Q: What does HSEsol give for Sr₃CdIrO₆ in R-3c (+1.6% biaxial strain in the (0001) plane)?
A: The magnetic moment per atom is 0.09 μB/atom.

Q: What does vdW-DF-cx give for a freestanding sheet of V₂FeO₆?
A: The E_vac − E_F is 6.66 eV.

Q: What does PBEsol give for CePtSn in Pnma?
A: The calculated band-gap energy is 0.00 eV.

Q: What does HSE06 give for AlYSc₂O₆ in R32?
A: The calculated direct gap E_g,dir is 5.033 eV.

Q: What does vdW-DF-cx give for La₄As₃ in I-43d (remark: doubtful: it includes the strain energy of another functional's geometry)?
A: The heat of formation is -1.37 eV/atom.

Task: estimate the PBE result for YScInN₃ in P-3m1 (+3% biaxial strain in the (0001) plane, other dimensions held).
Answer: calculated direct gap E_g,dir 1.209 eV

Task: estimate the PBE result for Hf₃V₃C₄ in P3m1.
Answer: DOS within ~0.2 eV of E_F 0.466 states/eV per atom

Task: estimate the GFN1-xTB (tight binding) result for ordered Ge₀.₅Si₂.₅N₄ in Pm (+3% biaxial strain in the (010) plane, other dimensions held).
Answer: elastic strain energy 26.89 meV per atom and mean in-plane stress σ_∥ (positive = tensile) 11.68 GPa

Q: What does PET-OMat-S (machine-learned potential) give for FeCoNi in I4mm?
A: The C44 is 83.64 GPa, the Poisson's ratio (Voigt–Reuss–Hill average) is 0.351, the longitudinal wave speed c_L in a polycrystal is 5.321 km s⁻¹, the polycrystalline transverse sound velocity is 2.547 km s⁻¹ and the θ_D from elastic constants is 382.0 K.
When FeCoNi (Fm-3m) is measured, the Poisson's ratio is 0.35 (polycrystal).

Task: estimate the PET-OMat-S (machine-learned potential) result for TlLuTe₂ in R-3m (on the lattice of TlSbTe2) (remark: without LO-TO splitting).
Answer: highest optical phonon frequency at Γ 126 cm^-1

Task: estimate the PET-OMat-S (machine-learned potential) result for YCd3Si2 in P6/mmm.
Answer: average volume per atom 21.9 Å^3/atom

Task: estimate the GFN1-xTB (tight binding) result for SiGe in P3m1 (+1% biaxial strain in the (0001) plane) (remark: without LO-TO splitting).
Answer: highest optical phonon frequency at Γ 416 cm^-1
Experimentally, Si0.5Ge0.5 (diamond-type random alloy, Fd-3m) has a highest zone-centre phonon of 490 cm⁻¹ (film, 300 K, Raman scattering).

Q: What does LDA give for LaO in Fm-3m?
A: The DOS within ~0.2 eV of E_F is 0.502 states/eV per atom and the average band velocity magnitude at E_F is 6.969 10⁵ m/s.

Q: What does PBEsol give for CuAlSiSe4 in Ama2 (remark: doubtful: it includes the strain energy of another functional's geometry)?
A: The heat of formation is -0.38 eV/atom.

Task: estimate the B3PW91 result for SnSSe in P2/m (+3% uniaxial strain along [001]).
Answer: calculated direct gap E_g,dir 1.908 eV

Q: What does GFN1-xTB (tight binding) give for TiO₂ in P3₂21 (-0.8% biaxial strain in the (0001) plane)?
A: The lowest optical-branch frequency at the BZ center (negative for an imaginary mode) is 29.97 cm^-1.

Task: estimate the PBEsol result for ZrTiN2 in R-3m.
Answer: DOS within ~0.2 eV of E_F 0.386 states/eV per atom and average band velocity magnitude at E_F 6.961 10⁵ m/s

Q: What does optB86b-vdW give for ordered GaAs₀.₂Sb₀.₈ in P4/mmm (on the lattice of In5AsSb4)?
A: The DOS within ~0.2 eV of E_F is 0.492 states/eV per atom.

Q: What does LDA give for NiP₂O₆ in P-31m (remark: not the ground state)?
A: The largest atomic spin magnetic moment is 1.609 μB.

Q: What does LDA give for ZrTiPb2 in Pmma (+2% uniaxial strain along [100])?
A: The average volume per atom is 21.4 Å^3/atom.

Q: What does GW (G0W0@PBEsol) give for cubic perovskite BaTiO₃ (+1.6% biaxial strain in the (001) plane)?
A: The calculated band-gap energy is 3.02 eV.
Experimentally, unstrained BaTiO3 (Pm-3m) has a band gap of 3.41 eV (thermal gap from high-temperature equilibrium conductivity (above 600 C), conductivity minimum vs PO2).

Q: What does PET-MAD-S 1.6 (machine-learned potential) give for ZrTa₂C₃ in C2/m (Immm order)?
A: The average volume per atom is 11.7 Å^3/atom.

Q: What does SCAN give for MgSiN₂ in R3m (+1.5% biaxial strain in the (0001) plane)?
A: The elastic strain energy is 6.088 meV per atom and the mean in-plane stress σ_∥ (positive = tensile) is 5.925 GPa.

Q: What does PBEsol+D3 give for Sn2SSe3 in C2/m (-2% biaxial strain in the (100) plane) (remark: doubtful)?
A: The m_h* (harmonic average over directions) is 0.432 m0.